When unstrained Ge2Mn2U (ThCr2Si2 type, I4/mmm) is measured, the band gap is 0 eV (a metal, no gap). When Ge2Mn2U [I4/mmm, no. 139] ((001) biaxial strain, ε∥ = +3.6%, ε⊥ = 0) is calculated with HISS, the calculated energy band gap is 0.00 eV.
We ran PET-OMat-S (machine-learned potential) on CuLa3 [Cmcm, no. 63] and found that its volume per atom is 30.5 A^3/atom.
We ran DFT-r2SCAN on Ag2V [C2/m, no. 12] and found that its mass per unit volume is 8.966 g/cm^3, its unit-cell parameter a is 4.994 Å, its unit-cell parameter b is 8.512 Å, its length of lattice vector c is 5.044 Å, its angle between the a and c axes of the conventional cell is 112.8 ° and its mean distance between the silver site and the 12 closest atoms is 2.874 Å.
When GeSiTi2 [C2/m, no. 12] (-1% (100) biaxial strain) is calculated with PET-OMat-S (machine-learned potential), the volume per atom is 15.3 A^3/atom.
We ran DFT-r2SCAN on AgGaPb2S4 [Pmn21, no. 31] (remark: doubtful) and found that its directionally averaged hole effective mass (harmonic mean) is 0.770 m_0.
When CLaSi2V2 [P4/mmm, no. 123] is calculated with PET-MAD-S 1.6 (machine-learned potential) (remark: without LO-TO splitting), the highest Γ-point phonon frequency is 592 cm-1.
When GeMnO6Sc2 [R3, no. 146] is calculated with DFT-r2SCAN, the enthalpy of formation is -2.87 eV atom⁻¹.
We ran DFT-PBEsol on Cu4PdSr [P-6m2, no. 187] (+1.5% (0001) biaxial strain) and found that its elastic strain energy is 2.517 meV per atom and its mean biaxial stress (tension positive) is 2.232 GPa.
When RbCrVCl6 [P-31c] (+0.5% biaxial strain in the (0001) plane) is calculated with DFT-HSE06, the net magnetic moment μ is 0.67 Bohr magnetons per atom.
We ran DFT-r2SCAN on Sc4Zr2Al2SiC [I4/mmm] (-3.6% uniaxial strain along [100], other dimensions held) and found that its average nearest-neighbor distance is 2.422 Å, its smallest first-neighbour distance of scandium is 2.172 Å and its maximum first-shell Sc–neighbour separation r_max is 2.437 Å.
When Hf3Se9TeTi2 [P3m1, no. 156] (uniaxially strained by -4.5% along [11-20]) is calculated with rev-vdW-DF2, the elastic strain energy is 16.60 meV per atom and the uniaxial stress σ (positive in tension) is -4.923 GPa.
When La3RuSn [Pm-3m, no. 221] is calculated with vdW-DF-cx, the B0 is 59 GPa.
We ran DFT-PBEsol on Cd2LaRh [Cmcm, no. 63] (uniaxially strained by +3% along [010]) (remark: doubtful: it relaxed to a cell whose proportions differ from the given one's by over 8%) and found that its calculated energy band gap is 0.00 eV.
We ran DFT-PBEsol on BaP3W [C2/m, no. 12] and found that its volume per atom is 24.6 A^3/atom.
When anti-Ruddlesden–Popper As2Ca4O [I4/mmm, no. 139] (-0.75% (100) biaxial strain) is calculated with DFT-HSE06, the volume per atom is 22.5 A^3/atom.
When Mg4SSeTe2 [Ama2, no. 40] is calculated with DFT-r2SCAN, the directionally averaged hole effective mass (harmonic mean) is 0.532 m_0 and the energy relative to the I-4 ordering is 21.30 meV per atom.
When CrPRu [Pnma, no. 62] (+1.6% (001) biaxial strain) is calculated with SevenNet-l3i5 (machine-learned potential), the volume per atom is 13.3 A^3/atom.
When Fe4Hf3Nb [P4/mmm, no. 123] is calculated with WC, the enthalpy of formation is -0.29 eV atom⁻¹.
We ran DFT-PBEsol on Cu2In3Au2 [C2/m] and found that its volume per atom is 18.0 A^3/atom.
When CN4Ta5 [R-3m, no. 166] is calculated with DFT-HSE06, the electronic density of states near the Fermi level (within about 0.2 eV) is 0.318 states/eV per atom.
We ran PET-OMat-S (machine-learned potential) on CuSiSr [P63/mmc, no. 194] and found that its volume per atom is 22.8 A^3/atom.
In the lab, unstrained SeV (P63/mmc) shows a volume of 16.59 Å³/atom (diffraction). We ran DFT-r2SCAN on SeV [P63/mmc, no. 194] (uniaxially strained by +0.8% along [1-100]) (remark: not the ground state) and found that its volume per atom is 19.3 A^3/atom.
We ran DFT-HSE06 on Hg2SeTe4Zn3 [R3m, no. 160] and found that its calculated smallest direct gap is 0.675 eV.
When Au4Cu3 [I4/mmm, no. 139] is calculated with PET-MAD-S 1.6 (machine-learned potential) (remark: doubtful: it relaxed to a cell whose proportions differ from the given one's by over 8%), the lowest Γ-point phonon frequency excluding acoustic modes (imaginary reported as negative) is 39.65 cm-1.
When FeO6Pb2Ti [Fm-3m, no. 225] is calculated with LAK, the net magnetic moment μ is 0.40 Bohr magnetons per atom.
We ran TPSS on Al3NiPd2Zr3 [P-62m, no. 189] and found that its electronic density of states near the Fermi level (within about 0.2 eV) is 0.492 states/eV per atom.
When C10H4Cl5NO2S [P-1] is calculated with r2SCAN+rVV10, the calculated energy band gap is 2.36 eV.
We ran DFT-PBEsol on CdHg3MgTe5 [R3m, no. 160] (at 3 gigapascals) and found that its volume per atom is 32.2 A^3/atom.
When In3AsSb2 [P-3m1] (P-3m1 order with 17% unlike pairs) is calculated with MACE-MPA-0 (machine-learned potential), the E_rel (reference: P-3m1 ordering, 33% unlike pairs) is 0.022 meV per atom.
We ran r2SCAN+D3(BJ) on Bi4SSeTe4 [Cm] and found that its effective mass of electrons is 0.18 m_0.
We ran DFT (LDA) on RhSn2 [Pnma, no. 62] (sheared by +3.6% between the [001] and [100] axes) and found that its electronic density of states near the Fermi level (within about 0.4 eV) is 0.484 states/eV per atom.
When Mg3S6Te2Zn5 [P3m1, no. 156] is calculated with PET-OMAD-S (machine-learned potential), the B0 is 58 GPa.